formula & symmetry & system & method & remark & result & experiment \\
\hline
cubic rhenium trioxide & - & +1% uniaxial strain along [001] & GGA-PBEsol & - & density 7.212 g/cm³; mean distance to the nearest neighbour 1.887 Å; shortest distance from Re to its first shell of neighbours 1.882 Å; longest distance from Re to its first shell of neighbours 1.903 Å; mean transverse strain -0.080 % & unstrained ReO3 (cubic, Pm-3m): density = 7.424 g/cm³ (293 K, X-ray density) \\
monoclinic C$_{5}$Nb$_{6}$ & - & +2.4% uniaxial strain along [100] & LAK & - & theoretical band gap 0.00 eV & unstrained C5Nb6 (phase not stated): band gap = 0 eV (a metal, no gap) \\
orthorhombic ordered In$_{0.75}$Ga$_{0.25}$As$_{0.75}$Sb$_{0.25}$ & Amm2 & - & LDA & - & bulk modulus 56 GPa & - \\
monoclinic ordered Mg$_{0.25}$Cd$_{0.75}$O & Cm & at 5 GPa & MACE-MPA-0 (machine-learned potential) & - & volume 15.0 Å³ per atom & - \\
trigonal AlAs$_{6}$Ga$_{5}$ & P3m1 & -0.8% uniaxial strain along [1-100] & PBE+D3(BJ) & - & theoretical band gap 0.25 eV & - \\
monoclinic ZrGeO$_{4}$ (zirconium germanate) & P2/c & - & rigid-ion Morse (force field) & without LO-TO splitting & highest zone-center phonon 976 cm⁻¹ & ZrGeO4 (I41/a): highest zone-centre phonon = 802 cm⁻¹ (powder, Raman spectroscopy) \\
titanium dioxide-II & Pbcn & +3% biaxial strain in the (010) plane, other dimensions held & GGA-PBE & - & hole mass (harmonic mean over directions) 1.571 m_e; energy relative to the unstrained cell 26.77 meV/atom; mean in-plane stress, positive in tension 13.36 GPa & unstrained TiO2 (anatase, I41/amd): hole mass = 0.8 m_e \\
orthorhombic F$_{7}$NiPbRb & Cmcm & - & PBE+U & - & volume 15.8 Å³ per atom & - \\
monoclinic AlSbP2Cl2 & P2/m & - & GGA-PBEsol & - & mean distance from the Sb site to its 6 nearest neighbours 2.823 Å & - \\
monoclinic Nb$_{3}$W$_{4}$ & C2/m & on the lattice of W4Mo3 & GGA-PBEsol & - & mean distance to the nearest neighbour 2.715 Å; mean distance from the Nb site to its 8 nearest neighbours 2.726 Å & - \\
ScZn2Se3F & P-6m2 & - & rSCAN & - & theoretical band gap 1.33 eV & - \\
Y2Sc5InN8 & Cmmm & +1.5% shear strain between [010] and [001] & HSE06 & - & theoretical band gap 1.47 eV & - \\
fluorite-type tin dioxide & - & - & r²SCAN & - & lowest optical phonon at the zone centre (negative if imaginary) 319.8 cm⁻¹ & - \\
hcp cadmium & - & - & LDA & - & density of states within about 0.2 eV of the Fermi level 0.227 states/eV per atom; Drude plasma energy (mean over directions) 8.012 eV; Drude plasma energy (in the basal plane) 7.194 eV; Drude plasma energy (along c) 9.436 eV; resistivity times mean free path, ρλ (mean over directions) 11.77 10⁻¹⁶ Ω m²; resistivity times mean free path, ρλ (in the basal plane) 13.65 10⁻¹⁶ Ω m² & - \\
orthorhombic ordered Cd$_{0.5}$Mg$_{1.5}$SnO$_{4}$ & Imm2 & +2.25% shear strain between [010] and [100] & GGA-PBEsol & - & mean distance to the nearest neighbour 2.056 Å; shortest distance from O to its first shell of neighbours 2.032 Å; longest distance from O to its first shell of neighbours 2.178 Å & - \\
K3VO4 & I-42m & at 4 GPa & PET-OMat-S (machine-learned potential) & - & volume 19.1 Å³ per atom & K3VO4 (I-42m) at ambient pressure: volume = 17.82 Å³/atom (diffraction) \\
monoclinic Co$_{2}$IrSi$_{4}$Ti & Pm & at 16 GPa & SCAN & - & density of states within about 0.2 eV of the Fermi level 0.602 states/eV per atom & - \\
hcp silver & P6$_{3}$/mmc & - & GGA-PBEsol & - & lowest optical phonon at the zone centre (negative if imaginary) 72.25 cm⁻¹ & - \\
Hf$_{3}$S$_{4}$Se$_{2}$ & - & ultrathin sheet, +1% uniaxial strain in its plane, at right angles to a shortest lattice vector, other dimensions held & GLLB-SC & - & theoretical band gap 1.93 eV & - \\
HfTi4Cr2N7 & R3m & - & GGA-PBE & - & density of states within about 0.4 eV of the Fermi level 0.440 states/eV per atom; spin polarisation near the Fermi level 8.34 % & - \\
trigonal ordered GaTe$_{0.5}$Se$_{0.5}$ & P3m1 & - & PBE+D3(BJ) & - & elastic constant C13 12.29 GPa; elastic constant C33 34.82 GPa; elastic constant C44 11.89 GPa & - \\
hexagonal ordered AlSe$_{0.5}$S$_{0.5}$ & P$\bar{6}$m2 & on the lattice of Ga2SeS & PBE+D3(BJ) & - & lowest optical phonon at the zone centre (negative if imaginary) 29.34 cm⁻¹ & - \\
monoclinic F$_{6}$LuY & P2/m & - & GGA-PBEsol & doubtful & mean distance to the nearest neighbour 2.214 Å & - \\
tetragonal Al$_{2}$BiSe$_{4}$ & P4/nnc & - & GGA-PBEsol & - & formation energy -0.71 eV per atom & - \\